Computed values

compound & space group & case & method & remark & computed lowest direct band-gap energy E$_{dir}$ [eV] & experimental value \\
\hline
trigonal O$_8$PbSiTi$_2$ & P3m1, No. 156 & at 1 GPa & r²SCAN & - & 2.294 & - \\
trigonal ordered In$_{0.5}$Ga$_{0.5}$N & P3m1, No. 156 & - & r²SCAN & - & 0.661 & In0.5Ga0.5N (alloy, wurtzite, P63mc): band gap 1.75 eV (film, 295 K, optical absorption) \\
SnGeTe2 & R-3m & - & HSE06 & - & 0.368 & - \\
hexagonal ScN (scandium nitride) & P6$_3$mc, No. 186 & constrained to the InN lattice & r²SCAN & - & 3.289 & unstrained ScN (rock-salt, Fm-3m): smallest direct gap 2.1 eV \\
wurtzite ZnS & P63mc & started as wurtzite & PBEsol & - & 2.164 & band gap 3.91 eV (2H, 2 K, gap at Gamma) \\
orthorhombic ordered Ge$_{0.5}$Si$_{0.5}$O$_2$ & Cmmm, No. 65 & (001) biaxial strain, ε$_∥$ = +1.6%, ε$_⊥$ = 0 & r²SCAN & - & 3.501 & - \\
monoclinic PdSb$_2$ (palladium diantimonide) & C2/c, No. 15 & (001) biaxial strain, ε$_∥$ = -3.6%, ε$_⊥$ = 0 & r²SCAN & - & 0.407 & - \\
trigonal scandium copper aluminum oxide ScCu$_2$AlO$_4$ & P$\bar{3}$m1, No. 164 & - & HSE06 & - & 3.653 & - \\
orthorhombic ordered In$_{0.5}$Ga$_{0.5}$Se & I222, No. 23 & constrained to the InGaTe$_2$ lattice & BLYP & - & 0.594 & - \\
Hg2SSe & P3m1 & -2% biaxial strain in the (0001) plane & r2SCANh & doubtful: the k-mesh, or the interpolation on it, may be too coarse & 0.251 & - \\
tetragonal CGeSi$_{14}$ & P$\bar{4}$m2, No. 115 & - & GFN1-xTB (tight binding) & doubtful: the gap is so narrow that the bands may be crossed or inverted & 0.052 & - \\
hexagonal AsBInN & P$\bar{6}$m2, No. 187 & - & HSE06@PBE & - & 1.233 & - \\